Simulation summary

Crystal	Symmetry	System	Method	Remark	Result	experimental value
HfSnS4	P21/c	-	PBE	-	volumetric mass density 5.132 g cm⁻³; average nearest-neighbor distance 2.532 angstrom; cell length a 6.932 angstrom; cell parameter along the b axis 6.207 angstrom; unit-cell parameter c 6.982 angstrom; β (conventional cell) 113.6 deg	-
orthorhombic Hf3NbO8	No. 65	-	WC	doubtful	electronic DOS in a window of about ±0.4 eV centered on the Fermi energy 0.336 states/eV per atom	-
cubic KCu3MnS4	No. 215	-	revPBE	-	electronic DOS in a window of about ±0.2 eV centered on the Fermi energy 0.630 states/eV per atom; spin polarization around the Fermi energy 99.96 %; highest spin magnetic moment among all atomic sites 2.891 μB	-
cubic Li2CdSb	No. 225	-	PET-MAD-S 1.6 (machine-learned potential)	-	atomic volume 19.4 A^3/atom	-
HfSSe	P3m1	-	GW (G0W0 from PBE)	-	theoretical smallest valence-to-conduction band gap at the same k-point 2.405 eV	-
B20 RuGe	-	-	mBJ	-	theoretical smallest valence-to-conduction band gap at the same k-point 0.299 eV	band gap = 0.15 eV (B20 cubic, ceramic, electrical resistivity)
cubic KNbO3	No. 221	uniaxial strain ε = -1.6% along [111]	rev-vdW-DF2	-	atomic volume 12.9 A^3/atom	unstrained KNbO3 (P4mm): volume = 12.98 Å³/atom (diffraction)
trigonal Re2Cr	No. 164	-	LDA	-	electronic DOS in a window of about ±0.2 eV centered on the Fermi energy 1.058 states/eV per atom	-
cubic Sr2TiSnO6	No. 225	uniaxial ε_[110] = +3%, ε_⊥ = 0	PBEsol	doubtful	m_e* 1.85 mₑ	-
MoSeTe	-	2D form	PBEsol	-	ΔH_f -0.30 eV atom⁻¹	-
trigonal Zr6CN5	No. 164	-	PET-MAD-S 1.6 (machine-learned potential)	-	arithmetic mean of the Voigt and Reuss shear moduli 140.3 GPa; Young's modulus (Voigt–Reuss–Hill average) 344.9 GPa; elastic stiffness constant C11 391.4 GPa; elastic stiffness constant C12 110.4 GPa; elastic stiffness constant C13 137.1 GPa; elastic stiffness constant C33 357.8 GPa	-
orthorhombic WCrRuB2	No. 58	-	PBE	-	atomic volume 10.4 A^3/atom	-
orthorhombic TiW3Si8	No. 71	-	PBE	doubtful: the average over energy may be far from the value at the Fermi level itself, and can even change the other way	electronic DOS in a window of about ±0.4 eV centered on the Fermi energy 0.264 states/eV per atom	-
trigonal WCo2Cu	No. 156	-	EAM (force field)	-	bulk modulus K 125 GPa	-
hexagonal B3N2As	No. 187	-	GFN1-xTB (tight binding)	-	atomic volume 10.9 A^3/atom	-
moissanite-6H (SiC)	-	(0001) biaxial strain, ε_∥ = +2%, ε_⊥ = 0	PBEsol	doubtful: the result may have an error that comes from the set-up or the analysis	m_e* 0.45 mₑ	unstrained SiC (6H, P63mc): electron mass = 0.69 m_e
orthorhombic NbWMoSi6	No. 42	(001) biaxial strain, ε_∥ = +2.4%, ε_⊥ = 0	revTPSS	-	electronic DOS in a window of about ±0.2 eV centered on the Fermi energy 0.303 states/eV per atom	-
GeSb2S2Te2	R3m	-	rVV10	-	theoretical energy gap 0.58 eV	-
monoclinic Sc2InN3	No. 12	C2/m ordered phase, 39% dissimilar pairs	PBE	doubtful: it includes the strain energy of another functional's geometry	ΔH_f -1.18 eV atom⁻¹	-
orthorhombic LiAlTaP3	No. 40	-	SCAN	-	theoretical energy gap 0.00 eV	-
tetragonal CaSrSn2O6	No. 123	-	PBE	doubtful: it includes the strain energy of another functional's geometry	ΔH_f -1.96 eV atom⁻¹	-
rhombohedral Zr3Nb3SnSb	No. 146	+2.25% [1-100]/[0001] shear strain	PET-OMat-S (machine-learned potential)	-	E_strain 1.323 meV per atom; shearing stress (τ) 0.946 GPa	-
monoclinic Hf6TaC7	No. 12	-	PET-OMat-S (machine-learned potential)	-	ΔH_f -0.98 eV atom⁻¹	-
FeSe	-	2D form	MACE-MPA-0 (machine-learned potential)	without LO-TO splitting	highest Γ-point phonon frequency 278 cm⁻¹	-
HfZr3O8	P4/mmm	at 5 GPa	PBE	-	theoretical smallest valence-to-conduction band gap at the same k-point 3.586 eV	-
Fe7Ni	Cmmm	-	PBE	-	volumetric mass density 8.194 g cm⁻³; average nearest-neighbor distance 2.450 angstrom; cell length a 2.849 angstrom; cell parameter along the b axis 3.997 angstrom; unit-cell parameter c 16.00 angstrom; avg. NN distance at the Ni site (8 neighbors) 2.452 angstrom	-
orthorhombic K2GeAs2	No. 72	(001) biaxial strain, ε_∥ = +3%, ε_⊥ = 0	PBEsol	doubtful	m_e* 1.06 mₑ	-
orthorhombic TiMoCo	No. 46	(100) plane strained biaxially by +1.2%	PBEsol	-	electronic DOS in a window of about ±0.2 eV centered on the Fermi energy 1.060 states/eV per atom; E_strain 4.560 meV per atom; avg. in-plane stress (+ = tension) 4.301 GPa	-
trigonal In2Al4N5P	No. 156	-	optB88-vdW	-	electronic DOS in a window of about ±0.4 eV centered on the Fermi energy 0.122 states/eV per atom	-
YGdO3	P3m1	+2% uniaxial strain along [1-100]	HSE06	-	highest spin magnetic moment among all atomic sites 6.843 μB	-
Ta2NiO5	-	2D form	r²SCAN	-	conduction band minimum below the vacuum level 5.38 eV	-
tetragonal GeBiSbSe4	No. 119	at 4.5 GPa	r²SCAN	-	theoretical energy gap 0.00 eV	-